Calculated properties

Ga4BSb5 (Imm2)
functional: HISS+SOC
theoretical band gap Eg: 0.8 eV

Al4PNSb2 (Amm2)
functional: PET-OMat-S (machine-learned potential)
bulk modulus: 67 GPa

CuS (P6_3mc)
functional: PET-OMat-S (machine-learned potential)
lowest Γ-point phonon frequency excluding acoustic modes (imaginary reported as negative): 22.33 cm-1

InCl (P6_3/mmc)
functional: HSE06
lowest Γ-point phonon frequency excluding acoustic modes (imaginary reported as negative): -73.65 cm-1

SnV2O6 (C2/c), at the lattice parameters of SnNb2O6
functional: PBEsol
remark: without LO-TO splitting
top zone-centre optical mode: 877 cm-1

ScAgZnAl (F-43m)
functional: HSE06
formation enthalpy: -0.3 eV per atom

PtPdNi2Si2 (P4mm), -0.8% [001] uniaxial strain
functional: PBEsol
intrinsic resistivity at 300 K: 11 μΩ cm

WCo5 (P-62m)
functional: mBEEF
electronic density of states near the Fermi level (within about 0.2 eV): 1.032 states/eV per atom
degree of spin polarisation around EF: -35.74 %
largest local magnetic moment (spin contribution): 1.457 μ_B

Sr2CaLaIr (P4/mmm)
functional: r²SCAN
intrinsic resistivity at 300 K: 29 μΩ cm

NbVBr6 (I4/mmm)
functional: r²SCAN
largest local magnetic moment (spin contribution): 2.562 μ_B

Sc2MoAl2Ga (C2/m), sheared by +5.4% between the [010] and [100] axes
functional: SCAN+rVV10
theoretical band gap Eg: 0.0 eV

MgZnSi2Sb3P (P1), +1.6% [001] uniaxial strain
functional: r²SCAN
theoretical band gap Eg: 0.9 eV

epsilon-InSe
functional: rev-vdW-DF2
lowest Γ-point phonon frequency excluding acoustic modes (imaginary reported as negative): 13.67 cm-1
lattice thermal conductivity (κxx + κyy + κzz)/3 at room temperature: 5.843 W/(m K)
κL (⊥ c, 300 K): 8.269 W/(m K)
c-axis lattice thermal conductivity at room temperature: 0.991 W/(m K)
direction-averaged lattice contribution to the thermal conductivity at room temperature with every element isotopically pure: 5.943 W/(m K)
experiment: InSe (R3m): thermal conductivity = 0.76 W/(m K) (along c, 295 K, time-domain thermoreflectance); InSe (γ, R3m): thermal conductivity = 8.5 W/(m K) (in the basal plane)

Mg2LaAs2 (P-3m1)
functional: PET-OMAD-S (machine-learned potential)
Voigt–Reuss–Hill shear modulus: 32.38 GPa
VRH Young's modulus: 81.89 GPa
single-crystal elastic constant C11: 99.92 GPa
single-crystal elastic constant C12: 28.29 GPa
single-crystal elastic constant C13: 44.23 GPa
single-crystal elastic constant C33: 88.15 GPa

SrO2 (Pa-3)
functional: LDA
low-frequency dielectric constant: 14

MgRh2Zn (Fm-3m)
functional: HSEsol
theoretical band gap Eg: 0.0 eV